Computed values

## cubic Fe<sub>3</sub>O<sub>4</sub>, -1.2% uniaxial strain along [111]
CHGNet 0.3.0 (machine-learned potential) results
remark: not the ground state
atomic volume: 11 Å³ per atom
measured: unstrained Fe3O4 (Fd-3m): volume 10.53 Å³/atom (8 K, diffraction)

## trigonal CdSeSn<sub>2</sub>Te<sub>2</sub> in P3m1
DFT (PBE) results
remark: doubtful
average DOS within approximately ±0.2 eV of the Fermi level: 0.063 states/eV per atom